Computed values

Task: estimate the PBEsol result for NiRu2 in Fm-3m, No. 225 (on the lattice of Fe2Ni).
Answer: net moment 0.00 μB per atom

Task: estimate the PBEsol result for Hf2CoNiSi2 in R3m (+1% uniaxial strain along [0001]).
Answer: net moment 0.11 μB per atom

Q: What does PBEsol0 give for Ni2GeO4 in Fd-3m?
A: The net moment is 0.57 μB per atom.

Q: What does PBE give for Ti4LiTlO8 in F-43m, No. 216?
A: The net moment is 0.06 μB per atom.

Q: What does PBEsol give for FeCaF4 in I4/mcm, No. 140 (-2.4% biaxial strain in the (001) plane)?
A: The net moment is 0.67 μB per atom.

Task: estimate the PBE result for Sn4Fe4Lu3 in Immm, No. 71.
Answer: net moment 0.80 μB per atom

Task: estimate the PBEsol result for MnZn2Ge2 in Imm2, No. 44.
Answer: net moment 0.58 μB per atom

Task: estimate the PBE+U result for Rb2Ni2Ge2O7 in P-31m.
Answer: net moment 0.00 μB per atom

Task: estimate the PBE result for SnFeCa in Imm2, No. 44.
Answer: net moment 0.30 μB per atom

Task: estimate the PBE result for CuPb2B2O6 in R-3m, No. 166 (at 12 GPa).
Answer: net moment 0.09 μB per atom

Task: estimate the PBE result for CuV4As in P4/mcc, No. 124.
Answer: net moment 0.11 μB per atom

Task: estimate the PBE result for NiCoHfSi2 in I-4m2, No. 119 (+1.5% uniaxial strain along [001]).
Answer: net moment 0.13 μB per atom

Q: What does PBE+U give for Co3Mn4LaO12 in Im-3, No. 204?
A: The net moment is 1.10 μB per atom.

Q: What does AM05 give for FeMnP2 in Cm, No. 8?
A: The net moment is 0.09 μB per atom.

Task: estimate the LDA (VWN) result for ReSnSe4 in P2/m, No. 10 (at 1.5 GPa).
Answer: net moment 0.00 μB per atom

Q: What does PBEsol give for ZrTmSb in I4/mmm, No. 139 (+3.6% uniaxial strain along [110])?
A: The net moment is 0.43 μB per atom.

Task: estimate the PBE result for YV8Ni4 in I4/mmm.
Answer: net moment 0.00 μB per atom

Q: What does PBE+D3(BJ) give for MoVS2Se2 in P3m1?
A: The net moment is 0.13 μB per atom.

Q: What does r²SCAN give for Mn2YLa2O7 in Cmcm, No. 63?
A: The net moment is 0.00 μB per atom.

Q: What does PBE give for ThCr2Si2-type Co2BaAs2?
A: The net moment is 0.21 μB per atom.

Task: estimate the r²SCAN result for Bi2MnSe4 in C2/m, No. 12.
Answer: net moment 0.71 μB per atom

Q: What does PBEsol give for CuMnCs2I6 in P-3m1, No. 164?
A: The net moment is 0.40 μB per atom.

Task: estimate the RPBE result for NiPt5Co10 in Pm, No. 6.
Answer: net moment 1.28 μB per atom

Q: What does PBEsol give for TiFe2Co2Ni7 in P-4m2?
A: The net moment is 0.92 μB per atom.

In experiments on unstrained Co (Fm-3m), the net moment is 1.75 μB/atom (extrapolated to 0 K, by extrapolation from cubic alloys).
Task: estimate the PBEsol result for Co in Fm-3m (-1.5% uniaxial strain along [110]).
Answer: net moment 1.60 μB per atom

Task: estimate the PBE+rVV10L result for Mn2AsCl in P-6m2.
Answer: net moment 0.00 μB per atom

Measurements on unstrained Ni3Fe (Cu3Au type, Pm-3m) find a saturation moment per atom of 1.2 μB (ordered, approximate).
Q: What does rev-vdW-DF2 give for L12 Ni3Fe in Pm-3m (+1% biaxial strain in the (001) plane)?
A: The net moment is 1.16 μB per atom.

Measurements on unstrained MnB2 (AlB2 type, P6/mmm) find a saturation moment per atom of 0.0833 μB (bulk magnetic measurements).
Task: estimate the SCAN result for MnB2 in P6/mmm (+4.5% shear strain between [11-20] and [0001]) (remark: not the ground state).
Answer: net moment 0.71 μB per atom

Q: What does PBE give for CoFeF4 in Cmmm, No. 65 (-2.4% uniaxial strain along [010], other dimensions held)?
A: The net moment is 0.22 μB per atom.

Task: estimate the PBE+U result for Mn3Lu4O12 in I4/mmm, No. 139.
Answer: net moment 0.47 μB per atom

Q: What does PBE give for Fe3Li3Se4 in Cm (on the lattice of Fe3Cu3Se4)?
A: The net moment is 0.84 μB per atom.

Task: estimate the PBE+U result for ErLiSe2 in R-3m, No. 166 (-1.2% biaxial strain in the (0001) plane).
Answer: net moment 0.75 μB per atom